{"compound": "V2TaSn", "space_group": "Cmcm", "system": "-2.25% isotropic strain within the (001) plane", "method": "DFT (r2SCAN)", "remark": "without LO-TO splitting", "top zone-centre optical mode [cm^-1]": 315}
{"compound": "delafossite ScCuO2", "space_group": "R-3m", "system": "+1.5% biaxial strain in the (11-20) plane", "method": "DFT (r2SCAN)", "remark": "without LO-TO splitting", "top zone-centre optical mode [cm^-1]": 673}
{"compound": "copper(II) hexafluorotitanate", "space_group": "Fm-3m", "method": "SevenNet-0 (machine-learned potential)", "remark": "without LO-TO splitting", "top zone-centre optical mode [cm^-1]": 616}
{"compound": "In2SnF4", "space_group": "I4/mmm", "method": "vdW-DF-cx", "remark": "without LO-TO splitting", "top zone-centre optical mode [cm^-1]": 324}
{"compound": "GaAl4Sb5", "space_group": "I-4m2", "method": "DFT (r2SCAN)", "remark": "without LO-TO splitting", "top zone-centre optical mode [cm^-1]": 341}
{"compound": "Al5AsSb4", "space_group": "R3m", "system": "at 0.5 GPa", "method": "DFT (PBEsol)", "remark": "without LO-TO splitting", "top zone-centre optical mode [cm^-1]": 356}
{"compound": "CoAu3", "space_group": "R-3m", "method": "PET-OMat-S (machine-learned potential)", "remark": "without LO-TO splitting", "top zone-centre optical mode [cm^-1]": 215}
{"compound": "gamma-TaNO", "system": "-2.4% biaxial strain in (001), no Poisson relaxation", "method": "DFT (r2SCAN)", "remark": "without LO-TO splitting", "top zone-centre optical mode [cm^-1]": 1036, "measured": "unstrained TaNO (P21/c): highest zone-centre phonon 835 cm⁻¹ (powder, Raman at ambient conditions)"}
{"compound": "ordered AuIn0.5Al0.5SSe", "space_group": "P1", "method": "DFT (PBEsol)", "remark": "without LO-TO splitting", "top zone-centre optical mode [cm^-1]": 409}
{"compound": "Sr2GaO3H", "space_group": "I4mm", "method": "DFT (PBEsol)", "remark": "without LO-TO splitting", "top zone-centre optical mode [cm^-1]": 898}
{"compound": "TiCoPtGa", "space_group": "I-4m2", "method": "hybrid DFT (HSE06)", "remark": "without LO-TO splitting", "top zone-centre optical mode [cm^-1]": 289}
{"compound": "Nb4CN3", "space_group": "P-3m1", "method": "PET-OMat-S (machine-learned potential)", "remark": "without LO-TO splitting", "top zone-centre optical mode [cm^-1]": 687}
{"compound": "TiHfTaSe6", "space_group": "P3m1", "method": "r2SCAN+rVV10", "remark": "without LO-TO splitting", "top zone-centre optical mode [cm^-1]": 306}
{"compound": "Heusler HfPd2In", "method": "DFT (PBEsol)", "remark": "without LO-TO splitting", "top zone-centre optical mode [cm^-1]": 156}
{"compound": "ordered Hg0.25Zn0.75Se0.75Te0.25", "space_group": "P3m1", "method": "DFT (PBEsol)", "remark": "without LO-TO splitting", "top zone-centre optical mode [cm^-1]": 221}
{"compound": "NbNiSn", "space_group": "F-43m", "system": "at 1.5 GPa", "method": "DFT (LDA)", "remark": "without LO-TO splitting", "top zone-centre optical mode [cm^-1]": 232}